Calculated properties

At the HISS level, CF3I (Cmce) shows an electron effective mass m* of 6.90 mₑ.

According to r²SCAN+rVV10, HfSnPt2S8 (P2/m) has an a of 6.237 angstrom, a b lattice parameter of 3.587 angstrom, a c-axis lattice parameter of 11.22 angstrom, a calculated density of 6.245 g/cc, an average nearest-neighbor distance of 2.467 angstrom and an interaxial angle β in the conventional cell of 90.61 °.

At the r²SCAN+D3(BJ) level, VTiSe3Te (Cm) shows a spin polarisation near the Fermi level of 64.39 % and a maximum spin magnetic moment on a single atom of 1.513 μB.

According to HSE12, ordered IrRh2Al1.5Ga1.5 (Pmmm) (uniaxial ε_[100] = +2.4%, ε⊥ = 0) (remark: doubtful: the average over energy may be far from the value at the Fermi level itself, and can even change the other way) has a D(E) averaged from about 0.4 eV below to about 0.4 eV above EF of 0.211 states/eV per atom.

At the WC level, pyrite-type PbO2 (Pa-3) ((001) in-plane biaxial strain of -1%) shows a V/N of 13 Å³/atom. In the lab, unstrained PbO2 (P42/mnm) shows a volume of 13.88 Å³/atom (diffraction).

At the SevenNet-l3i5 (machine-learned potential) level, Zr4AlSiC2 (P-6m2) shows a lowest ω_opt(Γ) (< 0 if imaginary) of 70.70 cm-1.

At the GGA-PBEsol level, ordered Ga0.25Al0.75P0.75As0.25 (Pm) shows an electron effective mass m* of 0.34 mₑ.

At the GGA-PBEsol level, LiSc2NbO6 (P2_1/c) shows a mean high-frequency relative permittivity of 5.061 and a static refractive index n(0) averaged over directions of 2.250.

According to rVV10, C3H3IN2O3 (P21/m) has a calculated minimum vertical band gap of 2.586 eV.

At the HSE06@PBE level, wolframite-type InTaO4 (strained +1.5% in shear between [100] and [010]) shows a calculated energy gap of 5.4 eV.

According to GGA-PBEsol, Y2OsPt3Si4 (P-4m2) has a V/N of 17 Å³/atom.

At the PET-MAD-S 1.6 (machine-learned potential) level, ScAg5 (C2/m) shows a VRH shear modulus G of 29.46 GPa, a Young's modulus (Voigt–Reuss–Hill average) of 79.31 GPa, an isotropic Poisson ratio (VRH) of 0.346, an aggregate compressional wave velocity VP of 3.722 km/s, a shear sound speed (polycrystalline) of 1.806 km/s and a ΘD (elastic) of 231.0 K.

According to HSE, BiAsSe3 (P2_1/m) has an electron effective mass m* of 0.17 mₑ.

At the DFT-LDA level, Na2LiNiH6 (Fm-3m) shows a V/N of 8 Å³/atom.

At the GGA-PBEsol level, Ba2CoKN (P4/mmm) shows a lowest ω_opt(Γ) (< 0 if imaginary) of -38.53 cm-1.

According to GGA-PBEsol, Sr2PtAuZn12 (I4/mmm) has a lowest ω_opt(Γ) (< 0 if imaginary) of -43.33 cm-1.

According to rVV10, CrIrTe (Cmcm) (at 4 gigapascals) has a V/N of 20 Å³/atom.

At the HSE12s level, CrCoPt2 (P4/mmm) ((001) in-plane biaxial strain of +4.5%) (remark: doubtful: it relaxed to a cell whose proportions differ from the given one's by over 8%) shows a calculated energy gap of 0.0 eV.

According to HSE06+D3(BJ), C16H22N2O4S (P1) (at 2 GPa) has a calculated minimum vertical band gap of 2.103 eV and a hole effective mass (harmonic mean over directions) of 0.987 mₑ.

At the mBEEF level, Ca2BiNbO6 (C2/m) (under uniaxial strain of -2% in the [010] direction) shows a calculated minimum vertical band gap of 2.364 eV.

According to PET-OMat-S (machine-learned potential), PbCd2SSe2 (P3m1) has an E_f of -0.5 eV per atom.

According to GGA-PBEsol, ordered PbHg0.5Zn0.5Se2 (Pm) has an E_f of -0.4 eV per atom.

According to MACE-MPA-0 (machine-learned potential), ZrSn3S4Te4 (C2) has a V/N of 29 Å³/atom.

According to GGA-PBEsol, ScAgSi (P-62m) has a V/N of 17 Å³/atom.